DFT results

PET-OMAD-S (machine-learned potential) run on AlIn2N3 in P3m1, trigonal finished: κl,avg (300 K) = 52.41 W/m-K, κL perpendicular to c at 300 K = 57.70 W/m-K, lattice thermal conductivity κL along c at 300 K = 41.83 W/m-K, mean phonon thermal conductivity κph at 300 K, excluding phonon-isotope scattering = 52.75 W/m-K
DFT (PBEsol) run on perovskite KMgF3 in Pm-3m finished: κl,avg (300 K) = 5.710 W/m-K, mean phonon thermal conductivity κph at 300 K, excluding phonon-isotope scattering = 5.756 W/m-K [experimental value: thermal conductivity = 10 W/(m K) (295 K)]
DFT (r2SCAN) run on AlNaTe2 in P-3m1, trigonal finished: κl,avg (300 K) = 2.274 W/m-K, κL perpendicular to c at 300 K = 2.816 W/m-K, lattice thermal conductivity κL along c at 300 K = 1.189 W/m-K, mean phonon thermal conductivity κph at 300 K, excluding phonon-isotope scattering = 2.298 W/m-K
PET-MAD-S 1.6 (machine-learned potential) run on GeSi5 in Imm2 finished: κl,avg (300 K) = 64.03 W/m-K, mean phonon thermal conductivity κph at 300 K, excluding phonon-isotope scattering = 70.56 W/m-K
PET-MAD-S 1.6 (machine-learned potential) run on CuAu-ordered AlGaAs2 finished: κl,avg (300 K) = 40.14 W/m-K, κL perpendicular to c at 300 K = 41.71 W/m-K, lattice thermal conductivity κL along c at 300 K = 37.00 W/m-K, mean phonon thermal conductivity κph at 300 K, excluding phonon-isotope scattering = 40.89 W/m-K [experimental value: Al0.5Ga0.5As (alloy, F-43m): thermal conductivity = 11 W/(m K) (alloy)]
DFT (PBEsol) run on fluorite CdF2 in Fm-3m finished: κl,avg (300 K) = 3.686 W/m-K, mean phonon thermal conductivity κph at 300 K, excluding phonon-isotope scattering = 3.694 W/m-K [experimental value: thermal conductivity = 4.4 W/(m K) (300 K, steady-state longitudinal heat flow)]
PET-MAD-S 1.6 (machine-learned potential) run on AlScCO in P63mc, hexagonal finished: κl,avg (300 K) = 25.30 W/m-K, κL perpendicular to c at 300 K = 26.71 W/m-K, lattice thermal conductivity κL along c at 300 K = 22.45 W/m-K, mean phonon thermal conductivity κph at 300 K, excluding phonon-isotope scattering = 25.31 W/m-K
PET-OMAD-S (machine-learned potential) run on orthorhombic Ta3N5 finished: κl,avg (300 K) = 12.07 W/m-K, mean phonon thermal conductivity κph at 300 K, excluding phonon-isotope scattering = 12.07 W/m-K
PET-MAD-S 1.6 (machine-learned potential) run on SnGeSi6 in R3m, rhombohedral finished: κl,avg (300 K) = 40.03 W/m-K, κL perpendicular to c at 300 K = 38.17 W/m-K, lattice thermal conductivity κL along c at 300 K = 43.74 W/m-K, mean phonon thermal conductivity κph at 300 K, excluding phonon-isotope scattering = 44.17 W/m-K
DFT (PBEsol) run on zinc-blende ZnSe in F-43m finished: κl,avg (300 K) = 19.49 W/m-K, mean phonon thermal conductivity κph at 300 K, excluding phonon-isotope scattering = 20.52 W/m-K [experimental value: thermal conductivity = 18 W/(m K) (cubic, single crystal)]
PET-MAD-S 1.6 (machine-learned potential) run on In5GaN6 in P3m1 finished: κl,avg (300 K) = 49.29 W/m-K, κL perpendicular to c at 300 K = 54.35 W/m-K, lattice thermal conductivity κL along c at 300 K = 39.15 W/m-K, mean phonon thermal conductivity κph at 300 K, excluding phonon-isotope scattering = 49.92 W/m-K
PET-OMat-S (machine-learned potential) run on Al2InP3 in I-4m2, tetragonal finished: κl,avg (300 K) = 29.89 W/m-K, κL perpendicular to c at 300 K = 35.26 W/m-K, mean phonon thermal conductivity κph at 300 K, excluding phonon-isotope scattering = 29.95 W/m-K
DFT (PBEsol) run on HgCdS2 in Pmn21, orthorhombic (remark: doubtful: two programs disagree under PBEsol) finished: κl,avg (300 K) = 1.623 W/m-K, mean phonon thermal conductivity κph at 300 K, excluding phonon-isotope scattering = 1.636 W/m-K
PET-OMat-S (machine-learned potential) run on Al4P3As in R3m, -0.5% biaxial strain in the (0001) plane finished: κl,avg (300 K) = 46.26 W/m-K, κL perpendicular to c at 300 K = 56.05 W/m-K, mean phonon thermal conductivity κph at 300 K, excluding phonon-isotope scattering = 46.26 W/m-K
DFT (r2SCAN) run on InPtTiLi in F-43m, cubic finished: κl,avg (300 K) = 7.788 W/m-K, mean phonon thermal conductivity κph at 300 K, excluding phonon-isotope scattering = 7.859 W/m-K
PET-OMAD-S+D3(BJ) (machine-learned potential) run on Hg2CdZnTe4 in P-42m, tetragonal finished: κl,avg (300 K) = 0.703 W/m-K, κL perpendicular to c at 300 K = 0.763 W/m-K, lattice thermal conductivity κL along c at 300 K = 0.583 W/m-K, mean phonon thermal conductivity κph at 300 K, excluding phonon-isotope scattering = 0.704 W/m-K